Calculated properties

We ran r2SCAN on Ag3CuIn8 (space group C222) and found that its formation energy from the elements is -0.04 eV per atom. We ran PBE on Na2In2GeS6 (space group Cc) (+1.5% strain applied along the [100] axis) and found that its ΔE vs. the undeformed cell is 0.321 meV per atom and its uniaxial stress σ (positive in tension) is 0.301 GPa. When a sheet of WPI (+3% biaxial strain in its plane) is calculated with LDA, the ΔE vs. the undeformed cell is 18.47 meV per atom and the mean normal membrane stress (tension positive) is 2.845 N/m. When Mo2Re2SSe7 (space group P3m1) (at 6 GPa) is calculated with r2SCAN+rVV10, the density of states within about 0.4 eV of the Fermi energy is 0.509 states/eV per atom. We ran PBE+D3(BJ) on Al2InGa3As6 (space group P31m) ((0001) plane strained biaxially by -0.8%) and found that its conduction-band effective mass is 0.05 mₑ. When defect chalcopyrite ZnGa2S4 (space group I-4) is calculated with r2SCAN+D3(BJ) (remark: doubtful: it includes the strain energy of another functional's geometry), the formation energy from the elements is -0.96 eV per atom. When La3NbO7 (space group Cmcm) ((001) plane strained biaxially by +1%) is calculated with PBE (remark: doubtful), the conduction-band effective mass is 1.34 mₑ. When Pb3SnTi2O9 (space group P-3m1) is calculated with SevenNet-l3i5 (machine-learned potential), the atomic volume is 13.2 Å3/atom. We ran revPBE on RhCo (space group R-3m) and found that its total magnetic moment per atom is 0.00 μ_B/atom. When PbMgSSe (space group Pmm2) is calculated with r2SCAN, the crystallographic density D_x is 4.675 g/cc, the mean NN distance is 2.602 Å, the a is 4.228 Å, the lattice parameter b is 4.477 Å, the c is 6.429 Å and the mean bond length between the Mg site and its 4 nearest neighbours is 2.541 Å. When cubic BaZrO3 ((001) plane strained biaxially by -3%) is calculated with rigid-ion Morse (force field), the atomic volume is 14.1 Å3/atom. Measurements on unstrained BaZrO3 (Pm-3m) find a volume of 14.73 Å³/atom (diffraction). We ran r2SCAN on zincblende GaP (space group F-43m) (-2% strain applied along the [110] axis) (remark: without LO-TO splitting) and found that its ω_max(Γ) is 370 cm^-1. Measurements on unstrained GaP (F-43m) find a highest zone-centre phonon of 364.8 cm⁻¹ (far-infrared ellipsometry). We ran PBE on Cs3CoBr5 (space group I4/mcm) (-1% biaxial strain in the (001) plane) and found that its lattice strain Δd/d_0 of the (001) planes is 0.972 %. We ran PBE+D3(BJ) on SrSnS3 (space group Pnma) and found that its directionally averaged hole effective mass (harmonic mean) is 0.842 mₑ. When Ga4TeSeS2 (space group P3m1) ((0001) plane strained biaxially by +0.8%) is calculated with PBE+D3(BJ), the a is 3.805 Å, the c is 15.76 Å, the crystallographic density D_x is 4.620 g/cc, the mean NN distance is 2.457 Å, the d_min(Se–first shell) is 2.492 Å and the maximum first-shell bond length around selenium is 2.492 Å. When SnO2 (space group Fd-3m) is calculated with TPSS, the formation energy from the elements is -1.23 eV per atom. Experimentally, SnO2 (cassiterite, P42/mnm) has a formation enthalpy of -581 kJ/mol, or -2.01 eV/atom (298 K). We ran rigid-ion Morse (force field) on Sn3SiO8 (space group Pmmm) (+2% biaxial strain in the (010) plane) and found that its atomic volume is 11.4 Å3/atom. When BaSrHf2O6 (space group P4/mmm) (-0.8% strain applied along the [100] axis) is calculated with CHGNet 0.3.0+D3(BJ) (machine-learned potential), the ΔE vs. the undeformed cell is 0.835 meV per atom and the uniaxial stress σ (positive in tension) is -2.300 GPa. We ran PBE+U on AgGaMnO4 (space group Cmcm) and found that its atomic volume is 12.2 Å3/atom. We ran PBE on Pb2ZrNbO6 (space group P4/mmm) (+1.5% strain applied along the [110] axis) and found that its computed band gap is 0.00 eV. We ran PBE+U on NdHoNi2O6 (space group P4/mmm) and found that its atomic volume is 10.8 Å3/atom. When monoclinic HfO2 (space group P21/c) is calculated with PBE, the conduction-band effective mass is 1.47 mₑ. We ran r2SCAN on S (space group P3221) (remark: doubtful: it relaxed to a cell whose proportions differ from the given one's by over 8%) and found that its elastic modulus C33 is 121.0 GPa, its elastic modulus C44 is 4.31 GPa and its Poisson's ratio (Hill) is 0.272. As measured, S (amorphous, glassy) has a Poisson's ratio of 0.379 (273 K). When CaPbZrHfO6 (space group I-4) (on the lattice of SrPbZrHfO6) is calculated with r2SCAN, the directionally averaged hole effective mass (harmonic mean) is 1.374 mₑ. When zinc-blende GaAs (space group F-43m) is calculated with PET-OMat-S (machine-learned potential), the VRH shear modulus G is 38.29 GPa, the Hill Young's modulus E_H is 94.42 GPa, the elastic modulus C11 is 95.18 GPa, the elastic modulus C12 is 40.85 GPa, the elastic modulus C44 is 48.19 GPa and the Poisson's ratio (Hill) is 0.233. In experiments on it, the shear modulus is 48.8 GPa (zincblende, isotropic polycrystal average), the Young's modulus is 118 GPa, the C11 is 118.77 GPa (β-ZnS type, single crystal, 298 K), the C12 is 53.8 GPa (zinc blende, 300 K), the C44 is 59.6 GPa (cubic, 298 K) and the Poisson's ratio is 0.24. We ran r2SCAN on AuCu5Sn6 (space group P-3m1) (+1.5% uniaxial deformation along [0001], cell otherwise fixed) and found that its mean NN distance is 2.639 Å, its d_min(Au–first shell) is 2.732 Å and its maximum first-shell bond length around gold is 2.837 Å. When K2MgO2 (space group Immm) is calculated with PBE, the conduction-band effective mass is 0.36 mₑ. We ran optB88-vdW on HfTe2 (space group P-3m1) and found that its formation energy from the elements is -0.87 eV per atom. We ran PBEsol on Hf2Zr3Ti3N8 (space group P2/m) ((001) plane strained biaxially by -1.5%) and found that its a is 6.147 Å, its lattice parameter b is 3.082 Å, its c is 8.910 Å, its crystallographic density D_x is 8.718 g/cc, its mean NN distance is 2.151 Å and its d_min(N–first shell) is 2.109 Å. We ran LDA on HfZrTiN3 (space group P3m1) and found that its density of states within about 0.4 eV of the Fermi energy is 0.336 states/eV per atom. We ran LDA on CaZrO3 (space group P3m1) ((0001) plane strained biaxially by +1%) and found that its static ε_r is 18.6. In experiments on unstrained CaZrO3 (Pnma), the static permittivity is 28 (ceramic, 293 K, at 5 GHz). We ran PBE on L21 LuCu2In and found that its atomic volume is 17.8 Å3/atom. In experiments on it, the volume is 17.24 Å³/atom (diffraction).